DFT results

* Pb2ZrNbO6 (space group P4mm): SevenNet-l3i5 (machine-learned potential) atomic volume 14.6 Å³ per atom
* YSc5N6 (space group P-3m1): DFT (PBE) average DOS within approximately ±0.4 eV of the Fermi level 0.038 states/eV per atom
* CsCl-type RuSi (space group Pm-3m, #221), (001) in-plane biaxial strain of +2%: DFT (PBE) lowest Γ-point phonon frequency excluding acoustic modes (imaginary reported as negative) 195.7 cm⁻¹
* Li2CdZnF6 (space group R3, #146), +2.4% uniaxial deformation along [11-20]: DFT (PBEsol) calculated direct band gap 3.759 eV
* Zn4SnSeTe4 (space group P4mm, #99): MS2 average DOS within approximately ±0.2 eV of the Fermi level 0.321 states/eV per atom
* zincblende CdS (space group F-43m, #216), (110) in-plane biaxial strain of -1%: DFT (PBEsol) (remark: doubtful) mean clamped-ion dielectric constant 6.431, static refractive index n(0) averaged over directions 2.536 [expt.: unstrained CdS (hawleyite, F-43m): refractive index = 2.5 (at 589 nm); unstrained CdS (zincblende, F-43m): electronic permittivity = 5.27]
* RbScO2 (space group P63/mmc, #194), (0001) in-plane biaxial strain of -3%: PET-MAD-S 1.6 (machine-learned potential) ΔE vs. the undeformed cell 23.69 meV atom⁻¹, avg. in-plane stress (+ = tension) -9.110 GPa
* BN (space group P-6m2, #187), +1.5% [1-100]/[0001] shear strain: GFN1-xTB (tight binding) calculated direct band gap 3.964 eV [expt.: BN (hexagonal (layered), P63/mmc): smallest direct gap = 6.42 eV (film, 300 K, photocurrent excitation spectroscopy)]
* InGa3Al2N6 (space group P3m1, #156): DFT (PBE) average electron effective mass 0.19 m_e
* Zn2LaSbO6 (space group R-3): GW (G0W0 from PBEsol) calculated direct band gap 4.580 eV
* Ga6PAs5 (space group P3m1, #156): HSE06@PBE calculated direct band gap 1.062 eV
* Ni2GeSi (space group Pmc21, #26), (010) plane strained biaxially by +1%, remaining dimensions unchanged: r2SCAN meta-GGA calculated Eg 0.00 eV
* Ti4C3N (space group Pm-3m, #221): DFT (PBEsol) atomic volume 9.7 Å³ per atom
* BaSrFeBiO6 (space group F-43m): HSE03 (remark: not the ground state) max. atomic spin moment ms 3.121 Bohr magnetons
* TaNb2N3 (space group Amm2, #38), -2% uniaxial deformation along [100]: DFT (PBE) average DOS within approximately ±0.4 eV of the Fermi level 0.210 states/eV per atom, ΔE vs. the undeformed cell 7.601 meV atom⁻¹, uniaxial normal stress (compression negative) -11.34 GPa
* CoNiRuAl (space group I-4m2): DFT (PBEsol) calculated Eg 0.00 eV
* InScZnO4 (space group R3m): DFT-LDA arithmetic mean of the Voigt and Reuss shear moduli 55.95 GPa, E_VRH 151.2 GPa, c11 268.1 GPa, c12 170.5 GPa, c13 105.5 GPa
* Al4Ge (space group R-3m, #166): vdW-DF2 formation energy from the elements -0.01 eV per atom
* PtGaAl (space group R-3m, #166), keeping the AuGaAl lattice: RPBE calculated Eg 0.00 eV
* CdIn2HfO6 (space group P-6m2): r2SCAN meta-GGA average DOS within approximately ±0.2 eV of the Fermi level 0.104 states/eV per atom
* InGaPAs (space group P-4m2), +1.5% biaxial strain in the (001) plane: PBE+SOC calculated Eg 0.33 eV
* HfTi4C2N3 (space group R3m, #160): vdW-DF2 calculated Eg 0.00 eV
* VNbSi2 (space group Pmmm, #47), keeping the ZrNbSi2 lattice: DFT (PBE) average DOS within approximately ±0.2 eV of the Fermi level 0.762 states/eV per atom, avg. Fermi velocity vF 4.661 10⁵ m/s
* cubic BaSnO3 (space group Pm-3m), +2.4% biaxial strain in the (110) plane: PET-OMAD-S (machine-learned potential) lowest Γ-point phonon frequency excluding acoustic modes (imaginary reported as negative) 88.34 cm⁻¹